Benchmark for Mg3Ir (P63/mmc)

### Lattice constant a
| source | value | notes |
|---|---|---|
| GGA-PBE | 5.916 Å | calculated |
| GGA-PBEsol | 4.54 Å | calculated |
| r²SCAN | 4.544 Å | calculated |
| lab | 4.549 Å | diffraction |

### Lattice constant c
| source | value | notes |
|---|---|---|
| GGA-PBEsol | 8.202 Å | calculated |
| r²SCAN | 8.204 Å | calculated |
| GGA-PBE | 4.637 Å | calculated |
| lab | 8.229 Å | diffraction |

### Volume
| source | value | notes |
|---|---|---|
| PET-OMat-S (machine-learned potential) | 18.79 Å³/atom | calculated |
| GGA-PBEsol | 18.3 Å³/atom | calculated |
| LDA | 16.58 Å³/atom | calculated |
| PET-OMAD-S (machine-learned potential) | 17.03 Å³/atom | calculated |
| GGA-PBE | 18.78 Å³/atom | calculated |
| r²SCAN | 18.4 Å³/atom | calculated |
| BEEF-vdW | 19.14 Å³/atom | calculated |
| PET-MAD-S 1.6 (machine-learned potential) | 18.36 Å³/atom | calculated |
| lab | 18.43 Å³/atom | diffraction |